compound & symmetry & system & experimental value & functional & remark & result \\
\hline
Mo₃TiS₅Se₃ & P3m1 & - & - & optB86b-vdW & - & DOS within ~0.4 eV of EF 0.527 states/eV per atom \\
AlMn & Pm3̄m & -0.8% biaxial strain in the (110) plane & - & PBEsol & - & average volume per atom 12 A^3/atom \\
Al₄ScN₅ & I4̄m2 & - & Sc0.20Al0.80N (wurtzite, P63mc): band gap 5.4 eV (film, optical absorption) & SCAN & - & computed minimum direct band gap 3.110 eV \\
elpasolite AlLiK₂H₆ & - & - & - & HSE06 & - & computed VBM–CBM gap 3.5 eV \\
TiSrF₆ & Fm3̄m & - & - & PBEsol & - & B0 54 GPa \\
AlMo₄C₂As & P6̄m2 & on the lattice of Nb4AlC2As & - & rVV10 & - & DOS within ~0.2 eV of EF 0.686 states/eV per atom \\
Si₂S₃ & R3̄m & - & - & LDA & - & wavenumber of the lowest-lying optical phonon at the Brillouin zone centre (negative if imaginary) 119.9 1/cm \\
Al₂Ag₄La & I4/mmm & - & - & PBEsol & - & electron-phonon resistivity at 300 K 21 μΩ-cm \\
Mg₂Ca₂AsTe₂Cl & Imm2 & - & - & HSE06 & - & E_f -1.4 eV/atom \\
MoN₂F₄ & P1̄ & - & - & vdW-DF2 & - & average volume per atom 17 A^3/atom \\
SrZn2Ag3 & P6/mmm & on the lattice of SrMg2Ag3 & - & HSE06 & - & DOS within ~0.2 eV of EF 0.284 states/eV per atom \\
Zn3CdO2SeS & P1 & - & - & PBEsol & - & E_f -1.0 eV/atom \\
2H-SiGe & - & +3.6% shear strain between [11-20] and [0001] & Si0.5Ge0.5 (diamond-type random alloy, Fd-3m): highest zone-centre phonon 490 cm⁻¹ (film, 300 K, Raman scattering) & Tersoff (force field) & without LO-TO splitting & ω_max(Γ) 454 1/cm \\
Al₃NiTa₂ & P6₃/mmc & at 10 GPa & - & r2SCAN & - & length of lattice vector a 5.001 Å; unit-cell parameter c 7.685 Å; ρ 10.01 g/cm^3; average nearest-neighbor distance ⟨dNN⟩ 2.539 Å; smallest first-neighbour distance of tantalum 2.799 Å; longest Ta bond length in the first coordination shell 3.070 Å \\
RhPtAl2 & Cmmm & - & - & MACE-MPA-0 (machine-learned potential) & - & B0 193 GPa \\
NiRh₂YB & P4/mmm & +1% uniaxial strain along [100] & - & r2SCAN & - & unit-cell parameter c 3.963 Å; ρ 8.672 g/cm^3; average nearest-neighbor distance ⟨dNN⟩ 2.207 Å; smallest first-neighbour distance of yttrium 2.876 Å; longest Y bond length in the first coordination shell 2.966 Å; mean ε_trans -0.253 % \\
V3C2N & Immm & - & - & MACE-MPA-0 (machine-learned potential) & without LO-TO splitting & ω_max(Γ) 672 1/cm \\
1T-ZrTe₂ & P3̄m1 & +3% uniaxial strain along [11-20] & - & rVV10 & - & wavenumber of the lowest-lying optical phonon at the Brillouin zone centre (negative if imaginary) 96.34 1/cm \\
GaCuNb₄C₂ & P6̄m2 & - & - & PBEsol & - & computed VBM–CBM gap 0.0 eV \\
SrCO₃ & R3m & +1.5% uniaxial strain along [0001] & - & HSE06 & - & computed minimum direct band gap 6.402 eV; E_strain 0.225 meV/atom; uniaxial stress (tension positive) 0.683 GPa \\
Sn₃CdSe₄ & P4/mmm & - & - & PET-OMat-S (machine-learned potential) & - & average volume per atom 27 A^3/atom \\
SrGeP₂ & I4̄2d & - & - & SevenNet-0 (machine-learned potential) & without LO-TO splitting & ω_max(Γ) 312 1/cm \\
Y2AsO2 & I4/mmm & - & - & HSE06 & - & E_f -2.8 eV/atom \\
ScAgSSe & Cm & - & - & optPBE-vdW & without LO-TO splitting & ω_max(Γ) 289 1/cm \\